DFT results

DFT (r2SCAN) gives gamma-Rh2SrAs2 a lattice constant a of 4.050 Å, a length of lattice vector c of 12.14 Å, a ρ of 7.393 g cm⁻³, an average distance from each atom to its closest neighbor of 2.620 Å and a shortest interatomic distance d_min of 2.447 Å. As measured, it has a = 4.112, c = 11.431 Å (single crystal, single-crystal X-ray diffraction). hybrid DFT (HSE06) predicts that Ruddlesden-Popper ZrBa2O4 in I4/mmm has a lattice constant a of 4.187 Å and a length of lattice vector c of 13.42 Å. As measured, ZrBa2O4 (I4/mmm) has a = 4.205, c = 13.587 Å (diffraction). DFT (r2SCAN) gives Ga substituting for Sn in Ba2ZrSnO6 in Fm-3m (1 in 4) a lattice constant a of 8.305 Å, a mean dopant–neighbour distance over the 6 closest atoms of 2.043 Å and a volume change per atom of -0.947 %. r2SCAN+D3(BJ) predicts that In3Se2S in P3m1 has a lattice constant a of 3.974 Å and a length of lattice vector c of 24.95 Å. DFT (r2SCAN) predicts that Al3Cu2Ir2Ru3 in P-1 has a lattice constant a of 2.966 Å, a unit-cell parameter b of 6.630 Å and a length of lattice vector c of 6.643 Å. DFT (r2SCAN) predicts that calcium substituting for copper in wurtz-stannite CZSiS (substitution level 1/8) has a lattice constant a of 7.525 Å, a unit-cell parameter b of 6.503 Å, a length of lattice vector c of 6.114 Å, a mean dopant–neighbour distance over the 4 closest atoms of 2.648 Å and a volume change per atom of 4.381 %. hybrid DFT (HSE06) predicts that Ga3NP2 in Imm2 has a lattice constant a of 3.633 Å, a unit-cell parameter b of 10.96 Å, a length of lattice vector c of 5.105 Å, a ρ of 4.658 g cm⁻³, an average distance from each atom to its closest neighbor of 2.101 Å and a shortest interatomic distance d_min of 1.959 Å. DFT (r2SCAN) gives MgIn2GeN4 in I-42m a lattice constant a of 4.838 Å and a length of lattice vector c of 9.294 Å. DFT (PBEsol) gives lead substituting for lanthanum in double perovskite TiLa2MgO6 (substitution level 1/8) a lattice constant a of 5.520 Å, a unit-cell parameter b of 5.575 Å, a length of lattice vector c of 9.575 Å, a mean dopant–neighbour distance over the 8 closest atoms of 2.603 Å and a volume change per atom of 0.050 %. DFT (r2SCAN) predicts that I substituting for Se (next to 4 Hg) in Hg2ZnSe3 in P3m1 (1 in 12) has a lattice constant a of 4.261 Å, a length of lattice vector c of 10.74 Å, a mean dopant–neighbour distance over the 4 closest atoms of 3.084 Å and a volume change per atom of 3.615 %. DFT (r2SCAN) predicts that Cs2TeI4 in I4/mmm has a lattice constant a of 8.621 Å and a length of lattice vector c of 10.18 Å. DFT (r2SCAN) gives CuNiCo4 in R3 a lattice constant a of 4.288 Å and a length of lattice vector c of 12.23 Å. DFT (r2SCAN) predicts that V substituting for Ta (3-fold site) in Ta3AlC2 in P63/mmc (1 in 24) has a lattice constant a of 3.082 Å, a length of lattice vector c of 19.15 Å, a mean dopant–neighbour distance over the 3 closest atoms of 2.099 Å and a volume change per atom of -0.606 %. DFT (r2SCAN) predicts that FeMoTi6 in Fmmm has a lattice constant a of 6.164 Å, a unit-cell parameter b of 6.167 Å, a length of lattice vector c of 13.31 Å, a ρ of 5.764 g cm⁻³, an average distance from each atom to its closest neighbor of 2.683 Å and a Fe–neighbour distance averaged over the 8 closest atoms of 2.621 Å. DFT (r2SCAN) predicts that PtTiBa in P4/nmm has a lattice constant a of 4.549 Å, a length of lattice vector c of 7.718 Å, a ρ of 7.907 g cm⁻³, an average distance from each atom to its closest neighbor of 2.895 Å and a shortest interatomic distance d_min of 2.573 Å. DFT (r2SCAN) gives Ni2Zr2Sc in P4/mbm a lattice constant a of 7.329 Å, a length of lattice vector c of 3.289 Å, a ρ of 6.480 g cm⁻³, an average distance from each atom to its closest neighbor of 2.693 Å and a shortest interatomic distance d_min of 2.572 Å. DFT (r2SCAN) gives Au2Pd5Sb in I4/mmm a lattice constant a of 4.130 Å, a length of lattice vector c of 15.16 Å, a ρ of 13.46 g cm⁻³, an average distance from each atom to its closest neighbor of 2.784 Å and a shortest interatomic distance d_min of 2.771 Å. DFT (r2SCAN) gives As substituting for P in Sc8P3S4O in R-3m (1 in 6) a lattice constant a of 7.314 Å, a length of lattice vector c of 18.07 Å, a mean dopant–neighbour distance over the 6 closest atoms of 2.616 Å and a volume change per atom of 0.635 %. DFT (r2SCAN) predicts that BiSnPt2 in P-6m2 has a lattice constant a of 4.256 Å and a length of lattice vector c of 5.512 Å. DFT (r2SCAN) predicts that Zr substituting for Pt (10-fold site) in Pt3Ge2 in Cmcm (1 in 18) has a lattice constant a of 3.506 Å, a unit-cell parameter b of 12.32 Å, a length of lattice vector c of 7.627 Å, a mean dopant–neighbour distance over the 10 closest atoms of 2.832 Å and a volume change per atom of 1.640 %. DFT (r2SCAN) predicts that Ba2Au3Cu in Fmmm has a lattice constant a of 8.642 Å, a unit-cell parameter b of 9.379 Å and a length of lattice vector c of 16.31 Å. DFT (r2SCAN) predicts that lead substituting for hafnium (next to 2 C and 4 N) in Hf3CN2 in P4/mmm (substitution level 1/24) has a lattice constant a of 3.245 Å, a length of lattice vector c of 13.81 Å, a mean dopant–neighbour distance over the 6 closest atoms of 2.450 Å and a volume change per atom of 1.939 %. DFT (r2SCAN) gives YbMgGe in Pnma a lattice constant a of 7.300 Å, a unit-cell parameter b of 4.364 Å, a length of lattice vector c of 8.397 Å, a ρ of 6.704 g cm⁻³, an average distance from each atom to its closest neighbor of 2.838 Å and a shortest interatomic distance d_min of 2.736 Å. DFT (r2SCAN) predicts that K2CdGeO4 in I-4 has a lattice constant a of 5.928 Å, a length of lattice vector c of 7.544 Å, a ρ of 4.099 g cm⁻³, an average distance from each atom to its closest neighbor of 2.060 Å and a shortest interatomic distance d_min of 1.766 Å. DFT (PBEsol) predicts that Pb2RuCaO6 in P21/c has a lattice constant a of 5.673 Å, a unit-cell parameter b of 5.836 Å and a length of lattice vector c of 9.880 Å. DFT (PBEsol) predicts that cadmium substituting for zinc (5-fold site) in AlZn3La2Ge4 in P-4m2 (16.7% Cd doping) has a lattice constant a of 4.522 Å, a length of lattice vector c of 9.835 Å, a mean dopant–neighbour distance over the 5 closest atoms of 2.664 Å and a volume change per atom of 2.363 %. DFT (r2SCAN) predicts that silver substituting for titanium in Al2Co4NbTi in P-4m2 (substitution level 1/4) has a lattice constant a of 3.543 Å, a length of lattice vector c of 8.051 Å, a mean dopant–neighbour distance over the 12 closest atoms of 2.653 Å and a volume change per atom of 0.314 %. DFT (r2SCAN) predicts that Mn substituting for Cr in HfCrN in P4/nmm (1 in 8) (remark: doubtful: the cells may be in different spin or electronic states, so their differences needn't come from the stated change) has a lattice constant a of 3.135 Å, a length of lattice vector c of 7.463 Å and a volume change per atom of 3.415 %. DFT (r2SCAN) gives gallium substituting for zinc in InZnPS in R3m (substitution level 1/7) a lattice constant a of 4.064 Å, a length of lattice vector c of 19.44 Å, a mean dopant–neighbour distance over the 4 closest atoms of 2.553 Å and a volume change per atom of 1.021 %. DFT (r2SCAN) gives CsLi2BaBr5 in P4/mmm a lattice constant a of 5.321 Å and a length of lattice vector c of 10.15 Å. hybrid DFT (HSE06) gives selenium substituting for iodine in a sheet of ZrS2I2 (substitution level 1/12) a lattice constant a of 7.246 Å, a unit-cell parameter b of 12.44 Å, an out-of-plane distance between the outermost atoms of 3.990 Å, a mean dopant–neighbour distance over the 2 closest atoms of 2.759 Å and a per-atom area change ΔA/A0 of -1.415 %. DFT (r2SCAN) gives InCu2Ba in R-3m a lattice constant a of 4.518 Å, a length of lattice vector c of 17.06 Å, a ρ of 6.263 g cm⁻³, an average distance from each atom to its closest neighbor of 2.765 Å and a shortest interatomic distance d_min of 2.629 Å.